Q: What does DFT-PBEsol give for La_Sr in strontium selenide SrSe [#139] ((001)-oriented, in-plane biaxial strain of +3%, 1 of 16 sites doped) (remark: doubtful)?
A: The net spin moment of the cell is 0.254 μB and the largest spin moment on one atom is 0.025 μB.

Q: What does DFT-PBE give for a slab model of the (111) surface of Al (thickness ≈ 12 Å)?
A: The work function is 4.09 eV.

Task: estimate the DFT-PBE result for Cr2NCl(11-20) [#156] (4.7 Å thick film) (remark: doubtful: it includes the strain energy of another functional's geometry).
Answer: surface energy 0.62 J/m2

Task: estimate the PET-OMAD-S (machine-learned potential) result for V_Te⁰ (site 2 of 5) in ordered Hg0.8Zn0.2Te [#8] (30-atom simulation cell, with respect to the elemental phases).
Answer: formation energy 1.71 eV

Q: What does DFT-r2SCAN give for In_Ru in pyrite-type RuTe2 (doped with 25% indium)?
A: The lattice constant a is 6.634 Å, the mean distance from the doped site to its 6 nearest neighbours is 2.979 Å and the change in volume per atom is 9.332 %.

Task: estimate the DFT-PBEsol result for the (100) surface of Ni2GeSi [P21] (13.8 Å film).
Answer: work function 4.64 eV

Q: What does HSE06@PBE give for Si_P⁰ (site 1 of 3) in a sheet of SiP (simulation box of 36 atoms)?
A: The calculated gap between filled and empty levels is 1.339 eV, the net spin moment of the cell is 1 μB and the largest spin moment on one atom is 0.234 μB.

Task: estimate the DFT-PBE result for the (100) surface of indium telluride In2Te5 [#87] (12.0 Å thick film) (remark: doubtful: it includes the strain energy of another functional's geometry).
Answer: surface energy 0.14 J/m2

Q: What does DFT-PBEsol give for CdMgTe2 [P3m1]?
A: The highest zone-centre vibration of the computed cell is 246.1 cm⁻¹.

Q: What does DFT-PBE give for ordered Mg0.75Zn0.25O(11-20) [#166] (6.0 Å thick film)?
A: The calculated smallest direct gap is 1.454 eV.

Q: What does DFT-PBE give for the (100) surface of titanium niobium nitride Ti4NbN5 [#87] (6.8 Å thick film)?
A: The density of states within about 0.2 eV of the Fermi level is 0.500 states/eV per atom.

Q: What does HSE06@PBE give for V_S⁰ (site 1 of 3) in ordered MoS1.5Se0.5 [#6] (simulation box of 36 atoms)?
A: The calculated widest gap near the Fermi level is 0.959 eV and the calculated gap between filled and empty levels is 0.959 eV.
When MoS1.5Se0.5 (alloy, P63/mmc) is measured, the optical gap is 1.79 eV (1 layer, photoluminescence).

Task: estimate the PBE+D3(BJ) result for V_Zn⁰ (site 3 of 3) in magnesium zinc oxide Mg4Zn3O7 [#8] (28-atom simulation cell, with respect to the elemental phases) (remark: doubtful: it includes the strain energy of another functional's geometry).
Answer: formation energy 4.86 eV

Q: What does DFT-PBE give for O_i⁰ in CsLiSO4 [#173] (28-atom simulation cell, with respect to the elemental phases)?
A: The formation energy is 1.89 eV.

Q: What does DFT-r2SCAN give for the (110) surface of strontium boride SrB6 [#221] (11.8 Å thick film)?
A: The mean distance to the nearest neighbour is 1.875 Å, the distance between the film's outermost nuclei is 10.58 Å and the shortest distance between two atoms is 1.610 Å.

Q: What does PBE+D2 give for V_N⁰ (site 7 of 8) in ScB7N8 [#8] (simulation box of 48 atoms)?
A: The largest spin moment on one atom is 0.045 μB.